DFT results

ZrRuN2 [R-3m], (11-20) surface, 10.0 Å film by DFT (PBE) => avg. NN distance r<sub>NN</sub> 2.132 Å, slab thickness between the outermost nuclei 8.249 Å, shortest interatomic distance d<sub>min</sub> 2.091 Å
CdSe [Fm-3m], (110) surface, 12.0 Å film by DFT (PBEsol) => vacuum work function 5.03 eV
NaNCO(11-20) surface [R3m, rhombohedral], film 5.2 angstroms in thickness by r2SCAN meta-GGA => avg. NN distance r<sub>NN</sub> 1.473 Å, slab thickness between the outermost nuclei 3.635 Å, shortest interatomic distance d<sub>min</sub> 1.185 Å
SnSi3Ge4 [P3m1] by GFN1-xTB (tight binding) => N(E) within ~0.4 eV of E<sub>F</sub> 0.107 states/eV per atom
InGa<sub>4</sub>As<sub>5</sub>(11-20) surface [R3m, rhombohedral], film 8.1 angstroms in thickness by PET-OMat-S (machine-learned potential) => surface energy γ 0.49 J/m2
Se [P3<sub>1</sub>21, trigonal], neutral interstitial O atom, 27 atoms per supercell, pure elements as reference by SevenNet-l3i5 (machine-learned potential) (remark: doubtful: it includes the strain energy of another functional's geometry) => E<sub>f</sub> 0.19 eV
w-BN, Al on the B site, substituted fraction x = 1/24 by HSEsol => calculated largest energy gap near the Fermi level 6.447 eV, calculated highest occupied to lowest unoccupied eigenvalue gap 6.447 eV; vs experiment: undoped BN (hexagonal layered, P63/mmc): band gap 6.08 eV (two-photon excitation spectroscopy)
Sn<sub>2</sub>GeSiO<sub>8</sub> [I-4, tetragonal], neutral Si-on-Sn antisite (4-fold site), 24 atoms per supercell, pure elements as reference by DFT (PBE) (remark: doubtful: it includes the strain energy of another functional's geometry) => E<sub>f</sub> -1.97 eV